First-principles data

formula & space group & system & theory & remark & result & measured \\
\hline
cubic NiO & - & neutral O vacancy, 32-site supercell, μ_O at the O-rich limit & DFT-PBEsol & doubtful & energy of formation 1.59 eV & - \\
In4NP2As & R3m & - & PET-OMat-S (machine-learned potential) & - & polycrystalline shear modulus in the Voigt-Reuss-Hill approximation 29.02 GPa; Hill Young's modulus E_H 75.18 GPa; single-crystal elastic constant C11 99.98 GPa; single-crystal elastic constant C12 40.65 GPa; single-crystal elastic constant C13 36.20 GPa; single-crystal elastic constant C33 127.5 GPa & - \\
SnHfSi2O8 & I-4m2 & Si-site Ga (site 1 of 2), 1 out of 6 & MACE-MPA-0 (machine-learned potential) & - & substitutional energy 4.39 eV & - \\
AlCu3 & P2_1/m & Al-site Zn, 12.5% Zn-doped & DFT-r2SCAN & - & unit-cell parameter a 4.318 Å; unit cell dimension b 2.682 Å; c-axis length 8.776 Å; avg. dopant–NN distance (12 neighbors) 2.610 Å; atomic volume change ΔΩ/Ω_0 -0.335 % & - \\
zinc-blende GaSb & F-43m & - & PW91 & doubtful: it includes the strain energy of another functional's geometry & formation energy per atom -0.16 eV per atom & formation enthalpy -45.91 kJ/mol (298 K, tin solution calorimetry) \\
SrKCO3F & Amm2 & Sr-site Bi, biaxial ε_∥ = +2% on (11-20), doping level 1/4 & HSE03 & - & calculated largest E_g near the Fermi energy 3.078 eV; calculated electronic gap between occupied and empty levels 1.566 eV; cell spin magnetic moment 1 μB; highest spin magnetic moment among all atomic sites 0.590 μB & undoped SrKCO3F (P-6m2): optical gap 6.36 eV (single crystal, UV transmission cut-off wavelength) \\
ordered Ga0.6Al0.4As0.2Sb0.8 & Imm2 & - & PET-OMat-S (machine-learned potential) & - & bulk modulus 48 GPa & - \\
GeO2 (001) & C2/m & slab thickness = 12.8 Å & r²SCAN+D3(BJ) & - & ionization potential (IP) 7.81 eV & - \\
Ba4Bi3 & I-43d & Sb substituting for Bi, 1 in 12 & DFT-r2SCAN & - & unit-cell parameter a 10.66 Å; avg. dopant–NN distance (8 neighbors) 3.658 Å; atomic volume change ΔΩ/Ω_0 -0.398 % & - \\
ordered InTe0.5Se0.25S0.25 & Pm & - & PET-MAD-S 1.6+D3(BJ) (machine-learned potential) & without LO-TO splitting & top zone-centre optical mode 259 1/cm & - \\
LaLiSb2 & P4/nmm & La-site Ca, 1 out of 8 & PET-MAD-S 1.6 (machine-learned potential) & - & substitutional energy 1.10 eV & - \\
WVS4 & P-6m2 & - & DFT-r2SCAN & - & density of states N(E) averaged over approximately E_F ± 0.4 eV 0.176 states/eV per atom; spin polarisation in the vicinity of the Fermi level -56.28 %; highest spin magnetic moment among all atomic sites 0.996 μB & - \\
ZrTiCoSi2 & I-4m2 & Ta substituting for Ti, 20% Ta & r²SCAN+rVV10 & - & density of states N(E) averaged over approximately E_F ± 0.4 eV 0.561 states/eV per atom; spin polarisation in the vicinity of the Fermi level 29.29 %; cell spin magnetic moment 8.859 μB; highest spin magnetic moment among all atomic sites 1.306 μB & - \\
Mg6ZnS7 & R-3m & neutral S-on-Mg antisite (site 3 of 3), 42-atom cell & DFT (LDA) & - & cell spin magnetic moment 1.998 μB; highest spin magnetic moment among all atomic sites 1.040 μB & - \\
In2Al2P3As & Cm & neutral P vacancy (next to 1 Al and 3 In), under +0.5% of biaxial strain in the (001) plane (on the ordered crystal's own axes), 48-atom cell, from the pure elements & DFT-PBEsol & doubtful & energy of formation 2.77 eV & - \\
Zr2Hf3C2N3 & R3m & Zr-site Ta (next to 6 N), 25% Ta-doped & DFT-PBE & - & unit-cell parameter a 3.251 Å; c-axis length 39.62 Å; avg. dopant–NN distance (6 neighbors) 2.249 Å; atomic volume change ΔΩ/Ω_0 -1.235 % & - \\
chalcopyrite GaAgS2 (110) & - & slab thickness = 7.9 Å & DFT (LDA) & - & calculated E_gap 1.66 eV & bulk GaAgS2 (chalcopyrite, I-42d): band gap 2.55 eV \\
ordered GeS0.125Se0.625Te0.25 & Pm & - & optB88-vdW & - & calculated E_gap 0.85 eV & - \\
SnPbSSe (11-20) & R3m & slab thickness = 4.3 Å & DFT (LDA) & - & calculated E_gap 1.24 eV & - \\
ordered Sn0.25Ge1.75C & Cm & - & DFT-PBEsol & - & density of states N(E) averaged over approximately E_F ± 0.4 eV 0.145 states/eV per atom & - \\
HfTiS4 & C2/c & - & r²SCAN+D3(BJ) & doubtful & average electron effective mass 0.67 m_e & - \\
ordered Cd0.5Zn0.5Se (11-20) & P3m1 & slab thickness = 6.3 Å & DFT-PBE & - & specific surface energy 0.24 J/m² & - \\
SnTiS2Se2 & P3m1 & S-site As (next to 3 Sn), 1 out of 8 & rev-vdW-DF2 & doubtful: the moment doesn't fit the electron count, so bands are partly filled on this k-mesh & cell spin magnetic moment 0.637 μB; highest spin magnetic moment among all atomic sites 0.101 μB & - \\
In2GaAlO6 & P-6m2 & Si substituting for Al, 1 in 4 & PET-OMat-S (machine-learned potential) & - & substitutional energy 1.72 eV & - \\
Al5Ni4Pt (110) & P4/mmm & slab thickness = 6.1 Å & DFT-r2SCAN & - & work function 4.84 eV & - \\
Ti3NbO8 & Cmmm & neutral O vacancy (site 3 of 3), 24-atom simulation cell & DFT-r2SCAN & doubtful: the average over energy may be far from the value at the Fermi level itself, and can even change the other way & density of states N(E) averaged over approximately E_F ± 0.4 eV 0.467 states/eV per atom & - \\
MgSiO3 ilmenite (10-11) & - & slab thickness = 3.9 Å & DFT-PBE & - & ionization potential (IP) 5.18 eV & - \\
HfSSe & P-6m2 & Cl substituting for Se, 1 in 8 & PW91 & doubtful & density of states N(E) averaged over approximately E_F ± 0.4 eV 0.267 states/eV per atom & - \\
Ga3In2AsN4 & P1 & - & PET-MAD-S 1.6 (machine-learned potential) & - & atomic volume 14.8 Å³/atom & - \\
PbFe2BaO6 & P4/mmm & O-site F (6-fold site), 8.33% F-doped & DFT (LDA) & - & density of states N(E) averaged over approximately E_F ± 0.4 eV 0.306 states/eV per atom; spin polarisation in the vicinity of the Fermi level -23.17 %; cell spin magnetic moment 13.4 μB; highest spin magnetic moment among all atomic sites 2.745 μB & - \\
CdZnO2 & P3m1 & (11-20) surface, 10.1 Å film & DFT-PBEsol & - & ionization potential (IP) 5.78 eV & - \\
In2ScAlN4 & Cm & (010) surface, 3.4 Å film & HSEsol & - & conduction band minimum below the vacuum level 2.98 eV & - \\